First-principles data

Q: What does a learned potential, harmonic, on a structure that the potential relaxed and DFT didn't give for Na4Al3BS8 (#81)?
A: The lowest Γ-point optical phonon frequency from a machine-learned potential (negative if imaginary) is 19 1/cm, the highest Γ-point phonon frequency without LO-TO splitting (machine-learning potential) is 635 1/cm, the lowest cell-doubling zone-boundary phonon frequency (MLIP, imaginary modes shown as negative) is -12 1/cm and the phonon ω_max (MLIP) is 662 1/cm.

Task: estimate the r2SCAN+rVV10 result for chalcopyrite ZnSnAs2 (I-42d).
Answer: mass per unit volume 5.55 g/cc, energy relative to the most stable decomposition products -98 meV per atom and E_coh 3.07 eV atom⁻¹
In the lab, ZnSnAs2 (I-42d) shows a density of 5.53 g/cm³ (chalcopyrite, pycnometric).

Task: estimate the r2SCAN, for the best-conducting or the mean polarisation result for LiAu2In (#225).
Answer: lowest plasmon excitation energy (polarization-averaged or polarized along the best-conducting direction) 7.99 eV

Task: estimate the PBEsol result for NaGaSe2 (#122).
Answer: magnetic moment per atom 0.00 μB per atom

Task: estimate the r2SCAN+rVV10 result for Rb2KSbCl6 (#225).
Answer: mass per unit volume 2.68 g/cc, energy relative to the most stable decomposition products 69 meV per atom and E_coh 3.11 eV atom⁻¹

Task: estimate the a calculation of effective masses (r2SCAN on HSE06's structure, without spin-orbit coupling) result for Ga2GeSiS2 (#11).
Answer: larger of the average electron and hole effective masses in r2SCAN 0.35 m₀

Q: What does r²SCAN give for Y2Al (#62)?
A: The integrated solar absorptance A_sol of an optically flat surface is 45 %, the localised surface plasmon Q factor (−ε_1/ε_2) for 300 nm light is 0.39, the 300 nm reflectivity is 49 % and the luminous transmittance in daylight (10 nm film) is 27 %.

Q: What does r2SCAN with independent particles and HSE06's gap, at 589 nm give for KNbS3 (#36) (gap: HSE06, wavelength: 589, thickness: 500)?
A: The refractive index at 589 nm is 3.08 and the birefringence value (Δn) at λ = 589 nm is 0.936.

Q: What does r²SCAN give for LiHg5 (#189)?
A: The V/N is 23.4 Å³ per atom.

Q: What does a learned potential, on a structure that the potential relaxed and DFT didn't give for TmNiPdSn (#216)?
A: The MLIP-relaxed volume (no DFT relaxation) is 17.34 Å³ per atom, the energy of formation ΔE_f from a machine-learned interatomic potential at the geometry optimized with that potential rather than DFT is -0.747 eV atom⁻¹ and the MLIP energy above competing phases (MLIP-relaxed structure, no DFT relaxation) is 44 meV per atom.

Q: What does r2SCAN+rVV10 give for K2LiScH6 (#225)?
A: The V/N is 13.7 Å³ per atom.

Q: What does r²SCAN give for LiSrH2Br (P4mm)?
A: The V/N is 19.4 Å³ per atom.

Task: estimate the r2SCAN+rVV10 result for Ba2Sb2HF (#6).
Answer: magnetic moment per atom 0.00 μB per atom

Q: What does a calculation of effective masses (r2SCAN on HSE06+D3's structure, without spin-orbit coupling) give for SnSe (#62)?
A: The effective electron mass m_n* in the direction of lowest mass is 0.06 m₀, the largest principal value of the conduction-band effective mass tensor is 1.57 m₀, the m*_DOS,e is 0.50 m₀, the energy separation to the next conduction band at the CBM is 2.67 eV, the minimum CB to CB+1 separation ΔE_min around the CBM is 0.85 eV and the avg. m_h* is 0.16 m₀.
When it is measured, the hole mass is 0.15 m_e (orthorhombic, density-of-states).

Q: What does PBE give for ThRu3Si2 (P6/mmm)?
A: The magnetic moment per atom is 0.00 μB per atom.

Q: What does HSE06 give for cooperite (PtS)?
A: The V/N is 18.6 Å³ per atom.
Measurements on it find a volume of 18.36 Å³/atom (diffraction).

Q: What does r²SCAN give for CeCo12B6 (R-3m)?
A: The V/N is 9.8 Å³ per atom.

Task: estimate the r2SCAN, for one domain at 0 K result for NaMg4(AsO4)3 (I-42d).
Answer: absolute c-axis piezoelectric strain coefficient d_33 0.0 pC/N

Task: estimate the r2SCAN+rVV10 result for TeO2 (#33).
Answer: pressure derivative of the average refractive index (dn/dP) 28.68 10⁻³ per GPa, maximum stress-optic constant C 10.17 per TPa, maximum acousto-optical figure of merit n⁶p²/(ρv³) for longitudinal sound waves 69.9 10⁻¹⁵ s³/kg and maximum Brillouin figure of merit n⁷p²/(ρv) 976 10⁻⁹ m² s/kg

Task: estimate the r²SCAN result for Cd3In2Te6 (R3).
Answer: E_f -0.51 eV atom⁻¹

Q: What does r²SCAN give for Ba2TeO5 (P4/mmm)?
A: The effective mass of electrons is 0.49 m₀.

Task: estimate the r2SCAN+rVV10 result for KBe2Br3Cl2 (#5).
Answer: V/N 24.9 Å³ per atom

Task: estimate the PBEsol, for the best-conducting or the mean polarisation result for ZrTi2Hg (#131) (wavelength: 633, thickness: 10) (remark: above a zero of ε1 at 0.33 eV that is too damped to count).
Answer: lowest plasmon excitation energy (polarization-averaged or polarized along the best-conducting direction) 14.67 eV

Q: What does r²SCAN give for BaCdSbH (#164)?
A: The calculated Kane energy at the minimum direct band gap is 10.47 eV and the calculated blueshift of the optical absorption onset from the electronic band gap is 0.07 eV.